{"formula": "Pd₃Bi", "sg": "Pmma", "xc": "r2SCAN", "density of states within about 0.4 eV of the Fermi energy [states/eV per atom]": 0.484}
{"formula": "SnGe₃", "sg": "Cmcm", "case": "(001)-oriented surface, 6.3 Å thick hydrogen-passivated film", "xc": "r2SCAN", "E_surf with the bulk solid and H₂ molecules as reference states [J/m^2]": 0.349}
{"formula": "Ta2WMo2Si3", "sg": "C2/c", "case": "Ti substituting for Ta, 1 in 8", "xc": "r2SCAN", "substitution energy E_sub [eV]": -0.51}
{"formula": "wurtzite-derived magnesium germanium nitride", "case": "Ti substitutional on Ge (Ti_Ge), 1 in every 8 substituted", "xc": "r²SCAN+D3(BJ)+SOC", "remark": "doubtful: it includes the strain energy of another functional's geometry", "substitution energy E_sub [eV]": -2.73}
{"formula": "CaMg5Cu2", "sg": "Immm", "xc": "HSE12s", "density of states within about 0.2 eV of the Fermi energy [states/eV per atom]": 0.407}
{"formula": "Ti₂GeSi₃", "sg": "Pmm2", "xc": "r2SCAN", "length of lattice vector a [Å]": 2.981, "unit-cell parameter b [Å]": 3.434, "c-axis lattice parameter [Å]": 8.474, "density ρ [g/cm³]": 4.836, "average distance from each atom to its closest neighbor [Å]": 2.657, "minimum atomic pair distance r_min [Å]": 2.628}
{"formula": "In₃Ga₃As₂Sb₄", "sg": "P3m1", "case": "neutral In monovacancy (V_In) (site 1 of 3), vs. pure elements, 36 atoms/cell", "xc": "r2SCAN", "defect formation enthalpy ΔHf [eV]": 1.97}
{"formula": "MgHf₂Ir₃", "sg": "P4/mmm", "case": "(101)-oriented surface, 15.0 Å slab", "xc": "LDA", "density of states within about 0.2 eV of the Fermi energy [states/eV per atom]": 0.493}
{"formula": "Ti3Ni4Zn", "sg": "C2/m", "xc": "PBEsol", "calculated VBM–CBM gap [eV]": 0.00}
{"formula": "Nb2MoSi2", "sg": "P4/mbm", "case": "neutral Nb-on-Mo antisite, 30-atom cell", "xc": "PBEsol", "density of states within about 0.4 eV of the Fermi energy [states/eV per atom]": 0.620}
{"formula": "Sc₄FeGa₃", "sg": "P4/mmm", "xc": "HSE06", "remark": "doubtful: it includes the strain energy of another functional's geometry", "E_f [eV/atom]": -0.45}
{"formula": "La2AgSi2", "sg": "P4/mbm", "case": "neutral B interstitial, 30-atom cell", "xc": "r2SCAN", "maximum host-atom displacement [Å]": 0.675}
{"formula": "Ru2Al3", "sg": "I4/mmm", "case": "Ga substituting for Ru, 1 in 18", "xc": "r2SCAN", "remark": "doubtful", "substitution energy E_sub [eV]": 1.64}
{"formula": "HfTa₂Si₂", "sg": "P4/mbm", "case": "neutral antisite Si on the Hf sublattice (Si_Hf), vs. pure elements, 40 atoms/cell", "xc": "HSE06", "remark": "doubtful: it includes the strain energy of another functional's geometry", "defect formation enthalpy ΔHf [eV]": 3.40}
{"formula": "CaYCu₂Ge₂", "sg": "P3̄m1", "case": "(112̄0)-oriented surface, 4.2 Å slab", "xc": "HISS", "vacuum work function [eV]": 3.24}
{"formula": "Fe₃CoSn₄", "sg": "Im3̄m", "xc": "PBEsol", "remark": "not the ground state", "calculated VBM–CBM gap [eV]": 0.00}
{"formula": "ZrP₂O₆F₂", "sg": "P3̄m1", "case": "isolated sheet, number of layers: 1", "xc": "HSE06+D3", "calculated minimum direct band gap [eV]": 6.155}
{"formula": "PdIn", "sg": "C2/m", "case": "(100)-oriented surface, 6.6 Å slab", "xc": "HISS", "calculated VBM–CBM gap [eV]": 0.00, "expt.": "bulk PdIn (B2, Pm-3m): band gap 0 eV (a metal, no gap)"}
{"formula": "magnesium cyanamide (MgCN₂)", "sg": "R3̄m", "case": "(101̄0)-oriented surface, 7.5 Å slab", "xc": "SCAN+rVV10", "ionisation energy [eV]": 3.86}
{"formula": "BaBi₂O₆", "sg": "Fddd", "case": "Mo substitutional on Bi (Mo_Bi), 1 in every 8 substituted", "xc": "HSE06", "remark": "doubtful: it includes the strain energy of another functional's geometry", "substitution energy E_sub [eV]": -4.16}
{"formula": "lithium magnesium nitride (LiMgN)", "sg": "F4̄3m", "case": "Cd substitutional on Li (Cd_Li), 1 in every 16 substituted", "xc": "r2SCAN", "calculated maximum gap around the Fermi energy [eV]": 2.361, "calculated E_gap (HOMO-LUMO) [eV]": 0.000, "expt.": "undoped LiMgN (alloy, Fm-3m): band gap 3.2 eV (photoacoustic spectroscopy)"}
{"formula": "Pd₂AgS₃", "sg": "P3̄m1", "xc": "r2SCAN", "length of lattice vector a [Å]": 7.026, "c-axis lattice parameter [Å]": 5.168}
{"formula": "Bi₅SbS₄Te₅", "sg": "Cm", "xc": "rVV10", "volume [A^3/atom]": 31.9}
{"formula": "HfTiN", "sg": "P3m1", "case": "(112̄0)-oriented surface, 9.3 Å slab", "xc": "r2SCAN", "specific surface energy [J/m^2]": 2.39}